| crystal | symmetry | case | functional | remark | result | observed |
|---|---|---|---|---|---|---|
| Bi3ScSe6 | P21/m | - | DFT (PBEsol) | - | closest atom–atom distance 2.757 Å | - |
| Zr2Hf3S6Te4 | P1 | neutral tellurium-on-sulfur antisite defect (site 6 of 6), supercell size: 30 atoms, reference: pure elements | BEEF-vdW | doubtful: it includes the strain energy of another functional's geometry | defect formation energy 1.29 eV | - |
| NbZr3Hf | - | slab cut parallel to the (010) plane, ~14 Å thick, indexed on the ordered crystal's axes, outermost Zr replaced by Ti | DFT (PBEsol) | - | electron work function 3.93 eV | - |
| RbCsSb2S4 | C2 | - | DFT (PBEsol) | - | computed largest eigenvalue gap in the neighborhood of the Fermi level 1.700 eV; computed energy gap between occupied and unoccupied states 1.700 eV | - |
| Al4CuCoRu2 | - | slab cut parallel to the (110) plane, ≈8-Å-thick layer | optPBE-vdW | - | total magnetic moment per atom 0.00 μB/atom | - |
| TaZr2Se5Te | Cm | - | r2SCAN+rVV10 | - | ΔEf -1.23 eV/atom | - |
| ZnAs2F12 | P-1 | substitutional chlorine impurity at the fluorine site (site 6 of 6), 1 out of 36 | rVV10 | - | unit-cell parameter a 4.935 Å; lattice parameter b 5.293 Å; unit cell dimension c 8.758 Å; mean nearest-neighbor distance dNN of the dopant site 2.136 Å; relative change in mean atomic volume 4.399 % | - |
| RhNbSi | Pnma | substitutional gold impurity at the rhodium site, 1 out of 8 | GAM | doubtful: it includes the strain energy of another functional's geometry | substitution energy E_sub 2.25 eV | - |
| Pt5Ag6 | Cm | neutral Pt vacancy (next to 7 Ag and 5 Pt), 33-atom cell, Ag-rich | r2SCAN meta-GGA | - | defect formation energy 1.34 eV | - |
| SrP3 | C2/m | substitutional lead impurity at the phosphorus site (site 4 of 4), 1 out of 24 | HSE06 hybrid DFT | - | computed energy gap between occupied and unoccupied states 0.000 eV | - |
| MgCu2SiS4 | Pmn21 | W substituting for Cu, 1 in 8 | HSE06 hybrid DFT | - | computed largest eigenvalue gap in the neighborhood of the Fermi level 1.028 eV; computed energy gap between occupied and unoccupied states 1.013 eV; net μ_spin per cell 1 μ_B; largest local spin magnetic moment μ_spin 0.556 μ_B | undoped MgCu2SiS4 (Pmn21): band gap 3.2 eV (powder, UV/Vis/NIR diffuse reflectance) |
| Ru2TiSi | Fm-3m | (110)-oriented surface, slab thickness = 6.3 Å | HSE06 hybrid DFT | - | N(E) within ~0.2 eV of EF 0.320 states/eV per atom | - |
| CrKCs2Br6 | Fm-3m | - | SevenNet-0 (machine-learned potential) | - | C11 28.88 GPa; C12 6.13 GPa; C44 -0.85 GPa | - |
| dialuminum triselenide | Imm2 | (110)-oriented surface, slab thickness = 14.5 Å | PET-OMat-S (machine-learned potential) | - | surface formation energy 0.34 J m-2 | - |
| SnSb3 | Pmm2 | substitutional arsenic impurity at the antimony site (next to 2 Sb and 4 Sn), 1 out of 24 | HSE06 hybrid DFT | doubtful: the cells may differ in a second way, such as a distortion that only some of them made, so their differences needn't come from the stated change | N(E) within ~0.4 eV of EF 0.391 states/eV per atom | - |
| Ga6Ni4Ca | P-6m2 | - | PET-OMat-S (machine-learned potential) | - | C44 41.10 GPa; highest zone-center phonon frequency of the computed cell 233.0 cm⁻¹; Poisson's ratio (Voigt–Reuss–Hill average) 0.347; polycrystalline longitudinal sound velocity 4.675 km/s; polycrystalline transverse sound velocity 2.262 km/s; θD^el 305.9 K | - |
| Ba2SiTe4 | Ama2 | - | PET-OMat-S (machine-learned potential) | - | compression modulus 19 GPa | - |
| FeWV2 | Fm-3m | substitutional titanium impurity at the vanadium site, 1 out of 16 | r2SCAN meta-GGA | - | N(E) within ~0.4 eV of EF 0.543 states/eV per atom | - |
| Co4AsSb3 | Pmm2 | Bi substituting for Sb (site 2 of 3), 1 in 12 | HSE06 hybrid DFT | - | N(E) within ~0.4 eV of EF 0.459 states/eV per atom | - |
| Zr3HfSb2P2 | P3m1 | neutral hafnium vacancy, supercell size: 32 atoms, reference: pure elements | MS-PBEl | doubtful: it includes the strain energy of another functional's geometry | defect formation energy 3.31 eV | - |
| Zr2Mo3WO16 | P1 | - | r2SCAN meta-GGA | - | cell volume per atom 13.1 Å3/atom | - |
| Sn2LiNaBr6 | R3 | substitutional gallium impurity at the tin site (site 1 of 2), 1 out of 6 | DFT-LDA | - | net μ_spin per cell 1 μ_B; largest local spin magnetic moment μ_spin 0.319 μ_B | - |
| Y3CuGeSe7 | P63 | - | HSE06 hybrid DFT | - | computed largest eigenvalue gap in the neighborhood of the Fermi level 2.098 eV; computed energy gap between occupied and unoccupied states 2.098 eV | - |
| CuSrO6I | P312 | neutral native oxygen interstitial, cell size N_atoms = 27 | r2SCAN+D3(BJ)-ATM | doubtful | computed largest eigenvalue gap in the neighborhood of the Fermi level 0.954 eV | - |
| Nb3TaAsP3 | Cm | substitutional germanium impurity at the phosphorus site (site 5 of 6), 1 out of 12 | HSE06 hybrid DFT | doubtful: it includes the strain energy of another functional's geometry | substitution energy E_sub 1.95 eV | - |
| TaSi2C3 | P3m1 | (11-20)-oriented surface, slab thickness = 8.5 Å | DFT (PBEsol) | - | surface formation energy 1.35 J m-2 | - |
| caesium silver bismuth chloride | I4/m | (100)-oriented surface, slab thickness = 7.5 Å | HSE06 hybrid DFT | doubtful: it includes the strain energy of another functional's geometry | surface formation energy 0.18 J m-2 | - |
| Ga4N3P | R3m | (11-20) surface, 8.3 Å film | HSE06 hybrid DFT | - | computed min. direct gap 1.279 eV | - |
| NiZr2Si3 | Fmmm | neutral silicon vacancy (site 2 of 2), cell size N_atoms = 24 | r2SCAN meta-GGA | - | N(E) within ~0.4 eV of EF 0.423 states/eV per atom | - |
| Fe5Co3Pt2 | P4/mmm | - | HISS | - | total magnetic moment per atom 2.24 μB/atom | - |
| Zr2In | C2/m | (001) surface, 6.9 Å film | SOGGA | doubtful: it includes the strain energy of another functional's geometry | surface formation energy 1.64 J m-2 | - |
| VHf2N3 | P-3m1 | (10-10)-oriented surface, slab thickness = 8.1 Å | DFT (PBEsol) | doubtful | N(E) within ~0.2 eV of EF 0.492 states/eV per atom | - |